DFT results

DFT (r2SCAN) run on TlAc3O6 (Cmc21) finished: shear modulus = 39 GPa, Young's modulus = 104 GPa
Boltzmann equation in r2SCAN, with Pb's mass set to 118.7 run on Mg2PbSiP4 (I-4), temperature: 300, mass of: Pb, mass: 118.7 finished: share of the lattice thermal conductivity that is tunnelling between modes at 300 K by the Boltzmann equation in r2SCAN, with one element's mass changed = 0.70 %, share of the heat-carrying phonons' scattering that is by four-phonon collisions at 300 K by the Boltzmann equation in r2SCAN, with one element's mass changed = 6.4 %, free path beyond which half of the heat is carried at 300 K by the Boltzmann equation in r2SCAN, with one element's mass changed = 195.5 nm, lattice thermal conductivity along a at 300 K by the Boltzmann equation in r2SCAN, with one element's mass changed = 14.10 W/(m K), lattice thermal conductivity along b at 300 K by the Boltzmann equation in r2SCAN, with one element's mass changed = 14.10 W/(m K), lattice thermal conductivity along c at 300 K by the Boltzmann equation in r2SCAN, with one element's mass changed = 13.40 W/(m K)
r2SCAN+rVV10, averaged at 300 K run on Na3Mg2SbO6 (C2/m) finished: mean hole mass = 5.71 mₑ
DFT (r2SCAN) run on rubidium hafnium oxide (Rb2HfO3) (Cmcm), (1 0 0) surface plane finished: surface energy = 0.45 J/m²
G0W0@r2SCAN run on Ca-Ir-Al compound CaIr2Al10 (Cmcm) finished: lifetime of electrons at 2 eV by G0W0 = 13.9 fs, inelastic mean free path of electrons at 2 eV by G0W0 = 5.5 nm, inelastic mean free path of electrons at 5 eV by G0W0 = 1.0 nm, lifetime of holes at 2 eV by G0W0 = 13.7 fs, inelastic mean free path of holes at 2 eV by G0W0 = 4.59 nm
hybrid DFT (HSE06) run on cesium scandium telluride (CsScTe2) (R-3m) finished: calculated least direct gap = 2.22 eV, calculated band gap with spin-orbit coupling = 1.29 eV, density = 4.99 g/cm³, energy above competing phases = -13 meV/atom
Boltzmann transport with scattering in proportion to the density of states (r2SCAN's bands fitted to HSE06's, with spin-orbit coupling) run on MgCdGe2P4 (I-4), temperature: 600, bands: hse06, doping: 19 finished: Seebeck coefficient with 10¹⁹ electrons per cm³ at 600 K, with scattering in proportion to the density of states = -318 μV/K, Seebeck coefficient with 10¹⁹ holes per cm³ at 600 K, with scattering in proportion to the density of states = 262 μV/K
DFT (r2SCAN) run on HgAs2O6 (P-31m) finished: density-of-states mass of the electrons = 0.23 mₑ, density-of-states mass of the holes = 6.98 mₑ, electrons' least distance to the next band, among the states near their edge = 3.98 eV, electron mass in the lightest direction = 0.23 mₑ, electron mass in the heaviest direction = 0.24 mₑ, distance from the electrons' edge to the other spin's = 0.00 eV
hybrid DFT (HSE06) run on red copper oxide (Pn-3m) finished: electronic permittivity = 6.25, lowest optical vibration at Γ = 91 cm⁻¹, highest vibration at Γ, with the longitudinal shift = 658 cm⁻¹, mean frequency of the polar vibrations = 286 cm⁻¹; vs experiment: electronic permittivity = 6.46
hybrid DFT (HSE06) run on NdZnAsO (P4/nmm) finished: density = 6.72 g/cm³, energy above competing phases = -78 meV/atom
G0W0@r2SCAN (with r2SCAN's spin-orbit coupling added) run on ordered ZnTe0.8Se0.2 (I-4) finished: calculated least direct gap by G0W0 with spin-orbit coupling = 2.18 eV, calculated excess of the least direct gap over the band gap by G0W0 with spin-orbit coupling = 0.00 eV
r2SCAN, with independent particles run on La-Sc-Cd compound LaScCd (P4/nmm) finished: film's extinction coefficient k at 193 nm = 1.90, film's refractive index n at 193 nm = 1.40, thickness for an optical density of 3 at 193 nm = 58 nm
Boltzmann equation in r2SCAN+U run on lanthanum chromium borate (R32) finished: share of the lattice thermal conductivity that is tunnelling between modes at 300 K by the Boltzmann equation in r2SCAN+U = 5.31 %, mean width of the phonons, as a share of their frequency, at 300 K by the Boltzmann equation in r2SCAN+U = 0.99 %
r2SCAN+rVV10 run on K2CuP (Cmcm) finished: density = 2.82 g/cm³, energy above competing phases = -30 meV/atom, cohesive energy = 2.81 eV/atom
DFT (r2SCAN) run on hafnium zinc nitride (Hf2ZnN) (P6_3/mmc) finished: formation energy = -1.04 eV per atom
DFT (r2SCAN) run on Ag2Ga2SeS3 (C2), (2 0 -1) surface plane finished: surface energy = 0.43 J/m²
strained cells' levels (r2SCAN, without spin-orbit coupling) run on BeGeN2 (Pna2_1) finished: holes' deformation potential = 2.6 eV
r2SCANh run on ZnAl2GeN4 (I-42m) finished: static dielectric constant = 8.6
r2SCAN with the gap of HSE06, with independent particles run on lithium hexatitanate (C2/m) finished: film's extinction coefficient k at 633 nm = 0.00, film's refractive index n at 633 nm = 2.13
hybrid DFT (HSE06) run on (H3O)2TiF6 (P321) finished: calculated least direct gap = 7.12 eV
DFT (r2SCAN) run on Hf2CS MAX phase (P6_3/mmc) finished: mean ε2 of the transitions between bands from 800 to 2500 nm = 33.4, mean absorption of a small sphere in water from 700 to 1350 nm = 5.3 μm² per μm³, mean absorption of a small sphere in water from 400 to 700 nm = 21.7 μm² per μm³
DFT (r2SCAN) run on Pr-Mg-Ni compound Pr12MgNi6 (Im-3), (1 0 0) surface plane, nonmagnetic calculation finished: surface energy = 0.98 J/m²
isotropic Eliashberg theory in PBEsol run on lanthanum platinum silicide (La3PtSi2) (Pnma) finished: superconducting temperature by isotropic Eliashberg theory = 0.4 K
G0W0@r2SCAN (with r2SCAN's spin-orbit coupling added) run on BaGa2As2O7 (R32) finished: calculated least direct gap by G0W0 with spin-orbit coupling = 6.83 eV, calculated excess of the least direct gap over the band gap by G0W0 with spin-orbit coupling = 0.09 eV
DFT (r2SCAN) run on Ba-Au-Zn compound BaAu3Zn2 (Cmcm) finished: density = 10.95 g/cm³, energy above competing phases = -25 meV/atom, cohesive energy = 3.10 eV/atom, states at Fermi level = 0.36 per eV per atom
DFT (r2SCAN) run on K3Ag9Sb4S12 (I-4) finished: density = 4.70 g/cm³, energy above competing phases = 7 meV/atom, cohesive energy = 3.10 eV/atom
Boltzmann equation in r2SCAN run on Sr6CdHf(BO3)6 (R-3) finished: share of the lattice thermal conductivity that is tunnelling between modes at 300 K by the Boltzmann equation in r2SCAN = 27.02 %, ratio of the best direction's lattice thermal conductivity to the worst's at 300 K by the Boltzmann equation in r2SCAN = 1.21, lattice thermal conductivity in its worst direction at 300 K by the Boltzmann equation in r2SCAN = 1.48 W/(m K), mean width of the phonons, as a share of their frequency, at 300 K by the Boltzmann equation in r2SCAN = 3.70 %, mean lattice thermal conductivity in r2SCAN at 300 K = 1.58 W/(m K)
r2SCAN+rVV10 run on yttrium magnesium sulfide (Y4MgS7) (Cm), (1 0 1) surface plane finished: surface energy = 0.74 J/m²
r2SCAN+U run on copper(II) titanate (P-1) finished: volume = 10.5 Å³ per atom
Boltzmann equation in r2SCAN, with Hg's mass set to 65.4 run on mercury beryllium telluride (HgBeTe2) (I-42d), temperature: 300, mass of: Hg, mass: 65.4 finished: mean lattice thermal conductivity at 300 K by the Boltzmann equation in r2SCAN, with one element's mass changed = 3.33 W/(m K), lattice thermal conductivity in its best direction at 300 K by the Boltzmann equation in r2SCAN, with one element's mass changed = 3.52 W/(m K), lattice thermal conductivity in its worst direction at 300 K by the Boltzmann equation in r2SCAN, with one element's mass changed = 2.96 W/(m K), ratio of the best direction's lattice thermal conductivity to the worst's at 300 K by the Boltzmann equation in r2SCAN, with one element's mass changed = 1.19, mean lattice thermal conductivity with one isotope of each element at 300 K by the Boltzmann equation in r2SCAN, with one element's mass changed = 3.37 W/(m K), mean width of the phonons, as a share of their frequency, at 300 K by the Boltzmann equation in r2SCAN, with one element's mass changed = 1.80 %
r2SCAN, from the Fermi surface run on zirconium aluminum carbide (ZrAl3C3) (P6_3/mmc) finished: mean plasma frequency = 4.24 eV
DFT (r2SCAN) run on platinum telluride (PtTe5) (P-3m1) finished: magnetic moment = 0.00 μB per atom